DFT results

With r²SCAN+rVV10, we obtain for a neutral I vacancy in Cs9Ag3As2I6 (R-3m) (I-rich) an E_f of 3.7 eV.

With r²SCAN, we obtain for the (10-12) surface of Mo2Tc2C3 (P-6m2) a surface energy σ of 3.4 J m-2.

Calculations on Al2CS (P-3m1) with r²SCAN+rVV10 yield a shear modulus of 36 GPa and a Young's modulus of 90 GPa.

With r²SCAN, we obtain for Si3N4 (R-3) a net magnetic moment μ of 0.0 Bohr magnetons per atom.

Calculations on Ni2GeSi (P21/m) (slab: large) with r²SCAN (remark: −0.24 eV on another face) yield a r2SCAN-calculated hydrogen adsorption energy ΔE_H of -0.61 eV.

Calculations on NaBiSe2 (R-3m) with r²SCAN+rVV10 yield a hydrogenic donor ionization energy ED of 3.7 meV, an effective donor Bohr radius aD of 57.7 Å and a static relative permittivity εr screening a point charge of 35.7.

Calculations on trigonal Te with r²SCAN+rVV10 yield a V/N of 34 Å^3/atom. Measurements on it find a volume of 33.99 Å³/atom (diffraction).

With r²SCAN, we obtain for Hf3GaN (130) (Cmcm) a surface energy σ of 1.9 J m-2.